Formula, Symmetry, Case, Method, Remark, Volume [Å³ per atom], experiment
Ni8MoV, P4/m, uniaxial strain ε = +1.6% along [100], r²SCAN, -, 11.1, -
CuPdPTe2, Cmc21, -, MACE-MPA-0 (machine-learned potential), -, 22.6, -
CrFe2Ni5, I4/mmm, -3% biaxial strain in the (001) plane, MEAM (force field), -, 11.0, -
Re2WV2, R-3m, -, HSE06, -, 14.1, -
TiPbAs2O8, C2/m, -, r²SCAN, -, 14.0, -
Y5SeP4, R-3m, -, PET-MAD-S 1.6 (machine-learned potential), -, 23.3, -
Zn4HgSSe4, R3m, -, r²SCAN, -, 23.3, -
ZnPb5Se6, C2/m, uniaxial strain ε = +1% along [001], PBEsol, -, 26.9, -
SiH4, I-43m, -, PET-OMat-S+D3(BJ) (machine-learned potential), -, 12.5, -
ZnCu2Mn, P4/mmm, ε_biax = -1.5% in the (001) plane, MACE-MPA-0 (machine-learned potential), doubtful: it relaxed to a cell whose proportions differ from the given one's by over 8%, 13.1, -
Pb4SSe2Te, I-42m, -, LDA, -, 38.5, -
Ga4Ta2Sc, I4/mmm, -, PBEsol, -, 16.8, -
C8H6Te2, P21/c, -, r2SCAN+rVV10, -, 13.3, -
B4P3As, I-42m, -, PET-OMat-S (machine-learned potential), -, 12.3, -
AgAu8Si2, C2/m, -, PET-OMAD-S (machine-learned potential), -, 16.7, -
AgC5N6H3, P21/c, uniaxial strain ε = +1.2% along [001], r2SCAN+rVV10+SOC, -, 10.2, "unstrained AgC5N6H3 (P21/c): volume 10.72 Å³/atom (273 K, diffraction)"
CO2, P42/mnm, at 6 GPa, HSE06+D3, -, 11.1, "CO2 (Pa-3) at ambient pressure: volume 14.82 Å³/atom (150 K, diffraction)"
Co4Mg4CaSr2BaGe8, I4/mmm, -, HSE06, -, 20.1, -
hexagonal C40 TiSi2, -, at p = 1.5 GPa, r²SCAN, -, 13.8, TiSi2 (Fddd) at ambient pressure: volume 14.14 Å³/atom (diffraction)
In2GaAlAs4, R3m, -, GFN1-xTB (tight binding), -, 24.7, -
GaPt2YCa, Imm2, -, r²SCAN, -, 20.8, -
K2TeI6, R-3, -, r2SCAN+D3(BJ), -, 42.2, -
Cd2Pb3Se2Te3, R3m, -, PET-OMat-S (machine-learned potential), -, 30.5, -
YbLiO2, R-3m, -, HSEsol, -, 11.2, -
In5AgY6, Cmmm, -, MACE-MPA-0 (machine-learned potential), -, 26.5, -
ZnHgMg2S4, P3m1, -, HSE06, -, 22.8, -
Cu16AuAg3Hf4, P-43m, at p = 3 GPa, r²SCAN, -, 13.4, -
GaTaZrC, P-3m1, "P-3m1 site ordering, fraction of unlike pairs = 0%", PBEsol, -, 15.2, -
Re2TiS4Se2, P3m1, -, rev-vdW-DF2, -, 19.9, -
Nb5Pt2, I4/mmm, -, r²SCAN, -, 17.4, -
Cd6SSeTe4, P3m1, -, SCAN, -, 32.0, -
Sn2Nb, Fddd, at p = 2 GPa, PBEsol, -, 21.5, Sn2Nb (Fddd) at ambient pressure: volume 22.19 Å³/atom (diffraction)